Within r2SCAN, HfSeS [R3m] is found to have a volume per atom of 25.7 Å3/atom.
RbBeSb [P63/mmc, hexagonal] was studied in HSE06, where its volume per atom equals 29.7 Å3/atom.
Within PBE, NiSiSe [P213, cubic] is found to have a volume per atom of 15.6 Å3/atom.
Within r2SCAN+rVV10, KTlBr2 [Amm2, orthorhombic] is found to have a volume per atom of 32.7 Å3/atom.
RbTiPS5 [C2/m, monoclinic] was studied in r2SCAN+rVV10, where its volume per atom equals 25.5 Å3/atom.
LuNiP [Pnma, orthorhombic] was studied in PBE, where its volume per atom equals 15.3 Å3/atom.
Within r2SCAN+rVV10, rorisite (calcium fluorochloride) [P4/nmm, tetragonal] is found to have a volume per atom of 16.8 Å3/atom. Measurements on CaClF (P4/nmm) find a volume of 17.23 Å³/atom (diffraction).
NaNi2S2 [Amm2, orthorhombic] was studied in r2SCAN+rVV10, where its volume per atom equals 16.5 Å3/atom.
GaI2Br [C2/m, monoclinic] was studied in optB86b-vdW, where its volume per atom equals 39.7 Å3/atom.
cubic antiperovskite Sr3PbN was studied in r2SCAN, where its volume per atom equals 29.0 Å3/atom.
ReOF5 [P-1, triclinic] was studied in r2SCAN+rVV10, where its volume per atom equals 13.3 Å3/atom.
Within r2SCAN, CuNiF6 [R-3, rhombohedral] is found to have a volume per atom of 10.8 Å3/atom.